Simulation summary

- LiRhSe2 (space group #160): GGA-PBEsol volume 19.5 Å³ per atom
- BaClBr (space group R-3m): GGA-PBEsol volume 34.0 Å³ per atom
- HfTiCu4In2 (space group #123): r²SCAN volume 15.5 Å³ per atom
- RbCdYBrCl5 (space group P1): PET-MAD-S 1.6 (machine-learned potential) volume 33.7 Å³ per atom
- MoTiSiGe3 (space group C2): optB88-vdW volume 15.9 Å³ per atom
- TaVPd2Si4 (space group #123): PET-MAD-S 1.6 (machine-learned potential) volume 13.7 Å³ per atom
- calcium carbonate (CaCO3) (space group #44): r²SCAN volume 11.9 Å³ per atom [experiment: CaCO3 (R-3c): volume = 12.26 Å³/atom (diffraction)]
- LaPdZn2 (space group #160): HSE volume 21.6 Å³ per atom
- CaCuRuGe2 (space group #119): GAM volume 18.2 Å³ per atom
- AlB2As3 (space group I-4m2): PET-OMat-S (machine-learned potential) volume 16.9 Å³ per atom
- SrPtH4 (space group #71): r²SCAN volume 12.3 Å³ per atom
- PbZn3S2Te2 (space group R3m): r²SCAN volume 26.8 Å³ per atom
- Hf3ZrPb8 (space group #8): r²SCAN volume 25.1 Å³ per atom
- Au2Pt (space group Immm): vdW-DF volume 18.3 Å³ per atom
- Fr2Ga2P2O (space group #12): r2SCANh volume 26.0 Å³ per atom
- wolframite-type gallium tantalate: GGA-PBEsol volume 10.6 Å³ per atom
- Zn3Ir (space group #139): HSEsol volume 13.4 Å³ per atom
- LaY3P4 (space group #221): PET-OMAD-S (machine-learned potential) volume 23.4 Å³ per atom
- TiCuZn (space group #99): r2SCAN+rVV10 volume 13.8 Å³ per atom
- Hf4GaAlN2 (space group #187): OFR2 volume 15.3 Å³ per atom
- tantalum pentoxide (Ta2O5) (space group #59), (100) plane strained biaxially by -1.6%: r²SCAN volume 13.5 Å³ per atom [experiment: unstrained Ta2O5 (Pmmm): volume = 12.73 Å³/atom (diffraction)]
- Re2MoS3Se2Te (space group Cm): HSE06+D3(BJ) volume 18.7 Å³ per atom
- Y3Sc5O4 (space group #5): r2SCAN+D3(BJ)-ATM volume 17.2 Å³ per atom
- AgCuGa2Te3S (space group #8): r²SCAN volume 26.4 Å³ per atom
- B1 sodium bromide, uniaxial strain ε = +1% along [110]: LDA volume 24.7 Å³ per atom [experiment: unstrained NaBr (Fm-3m): volume = 26.64 Å³/atom (diffraction)]
- In5P4Sb (space group #8), uniaxial strain ε = +3% along [100]: PBEsol+D3(BJ) volume 27.0 Å³ per atom
- Ta2VCu (space group P42/mmc): r2SCAN+D3(BJ) volume 15.3 Å³ per atom
- HgAl2SeTe3 (space group P1): PET-OMat-S (machine-learned potential) volume 32.1 Å³ per atom
- calcium disulfide (CaS2) (space group #71): GGA-PBEsol volume 22.5 Å³ per atom
- α-yttrium dicarbide, (001) plane strained biaxially by -1%: HISS volume 13.5 Å³ per atom [experiment: unstrained YC2 (I4/mmm): volume = 13.95 Å³/atom (diffraction)]
- YCuOS (space group #129), under 5 GPa pressure: WC volume 14.0 Å³ per atom
- MgCoGe (space group #129), (001) plane strained biaxially by +0.75%: HISS volume 15.2 Å³ per atom